Simulation summary

Calculations on β-bismuth monoiodide (#12) with r2SCAN+D3(BJ) yield a calculated smallest direct gap of 0.979 eV. Measurements on BiI (C2/m) find a band gap of 0.09 eV (ARPES). Calculations on Hg3SeTe2 (Imm2) with GGA-PBE yield a bulk modulus of 36 GPa. With GGA-PBEsol, we obtain for RuCu2Al6 (P-3m1) an energy of formation of -0.21 eV per atom. Calculations on NbCs3O8 (#121) (fixed Rb3NbO8 cell) with r²SCAN yield a mean distance to the nearest neighbour of 1.859 Å and a mean distance from the Cs site to its first shell of neighbours of 3.055 Å.